Computed values

| Compound | Space group | System | Functional | Remark | Result | experiment |
|---|---|---|---|---|---|---|
| SnGeO₄ | I4̄m2 | - | DFT-PBEsol | - | calculated band gap Eg 0.88 eV | - |
| W₃MoSe₈ | Pmm2 | +1.6% [100] uniaxial strain, lateral dimensions fixed | rev-vdW-DF2 | - | average nearest-neighbor distance ⟨dNN⟩ 2.543 Å; shortest Mo nearest-neighbour distance 2.544 Å; longest Mo–neighbour distance in the first coordination sphere 2.550 Å | - |
| NiAs-type NiBi | P6₃/mmc | - | MACE-MPA-0 (machine-learned potential) | - | average volume per atom 19.9 Å^3/atom | - |
| H3AlO3 | P212121 | - | MACE-MPA-0 (machine-learned potential) | - | average volume per atom 6.9 Å^3/atom | H3AlO3 (P21/c): volume = 7.39 Å³/atom (diffraction) |
| zinc-blende GaP | F-43m | - | PET-OMat-S (machine-learned potential) | - | polycrystalline shear modulus in the Voigt-Reuss-Hill approximation 49.59 GPa; E_Hill 122.0 GPa; single-crystal elastic constant C11 121.9 GPa; single-crystal elastic constant C12 51.75 GPa; single-crystal elastic constant C44 62.53 GPa; VRH Poisson's ratio 0.230 | shear modulus = 55.3 GPa (isotropic average of measured elastic constants), Young's modulus = 140 GPa, C11 = 140.5 GPa (cubic), C12 = 62.5 GPa (cubic, single crystal), C44 = 70.3 GPa (298 K), Poisson's ratio = 0.31 (single crystal) |
| KCr₇O₁₂ | R3̄ | - | PBE+U | - | average volume per atom 10.3 Å^3/atom | - |
| ZrSi₄C₅ | P3m1 | - | DFT-PBEsol | - | E_f -0.11 eV/atom | - |
| VSn₃S₈ | P2/m | under uniaxial strain of -0.8% in the [010] direction | DFT (r2SCAN) | - | density of states within about 0.4 eV of the Fermi energy 0.261 states/eV per atom; spin polarization around the Fermi energy 66.06 %; largest local magnetic moment (spin contribution) 1.146 Bohr magnetons | - |
| Ta₄WC₅ | R3̄m | +0.75% equibiaxial strain in (0001) | DFT-PBE | - | calculated band gap Eg 0.00 eV | - |
| beta-Si₃N₄ | - | -2.4% equibiaxial strain in (101̄0) | DFT (r2SCAN) | - | average electronic part of the relative permittivity 3.995 | unstrained Si3N4 (P63/m): electronic permittivity = 4 |
| Ti₅Nb₂N₇ | C2/m | - | PET-OMat-S (machine-learned potential) | - | lowest optical-branch frequency at the BZ center (negative for an imaginary mode) 121.6 cm⁻¹ | - |
| CoNi₃Ge₂Si₂ | Pmm2 | under uniaxial strain of -3.6% in the [010] direction | PET-OMat-S (machine-learned potential) | doubtful | elastic strain energy 1.282 meV/atom; uniaxial stress (tension positive) -1.091 GPa | - |
| TiCrC₂ | R3̄m | - | SevenNet-l3i5 (machine-learned potential) | - | polycrystalline shear modulus in the Voigt-Reuss-Hill approximation 124.4 GPa; E_Hill 320.4 GPa; single-crystal elastic constant C11 407.5 GPa; single-crystal elastic constant C12 171.7 GPa; single-crystal elastic constant C13 179.1 GPa; single-crystal elastic constant C33 385.3 GPa | - |
| BN | P6₃/mmc | - | DFT (LDA) | doubtful | hole eff. mass (directional harmonic avg.) 1.093 m0 | - |
| B2 RuAl | Pm-3m | +2.4% biaxial strain in the (001) plane | DFT (r2SCAN) | - | density of states within about 0.2 eV of the Fermi energy 0.765 states/eV per atom; average band velocity magnitude at EF 5.702 10⁵ m/s; elastic strain energy 16.41 meV/atom; average in-plane stress (tensile positive) 8.145 GPa | - |
| MgHg₄S₅ | I4̄ | under uniaxial strain of -1.5% in the [110] direction | DFT-PBEsol | - | average volume per atom 24.8 Å^3/atom | - |
| ScIn₂AlN₄ | Cmmm | - | vdW-DF-cx | - | average volume per atom 11.5 Å^3/atom | - |
| TlBiTe2 | R-3m | - | DFT-PBE | - | calculated lowest direct band-gap energy E_dir 0.463 eV | - |
| TaNbC2 | R-3m | +3% biaxial strain in the (0001) plane | DFT-PBE | - | average volume per atom 11.7 Å^3/atom | - |
| HfZr2SnS8 | I-4 | at 2 GPa | DFT-PBEsol | - | CBM effective mass 0.50 m0 | - |
| PtCu | P4/mmm | at 12 GPa | PET-OMat-S (machine-learned potential) | - | lowest optical-branch frequency at the BZ center (negative for an imaginary mode) 181.3 cm⁻¹ | - |
| Hf₂ZrTiO₈ | Pmm2 | - | DFT-PBE | doubtful: the differences between the cells may be largely numerical noise or rounding | hole eff. mass (directional harmonic avg.) 1.227 m0 | - |
| epsilon-MoO₃ | - | - | rVV10 | - | cell parameter a 3.945 Å; cell parameter along the b axis 3.715 Å; c lattice constant 7.246 Å; density ρ 4.627 g/cc; average nearest-neighbor distance ⟨dNN⟩ 1.777 Å; cell angle beta (conventional cell) 103.3 ° | a = 3.954, b = 3.687, c = 7.095 Å (on the paper's own axes); MoO3 (orthorhombic, Pnma): density = 4.69 g/cm³ |
| A15 Ta₃Ge | Pm3̄n | - | PET-OMAD-S (machine-learned potential) | - | E_f -0.22 eV/atom | - |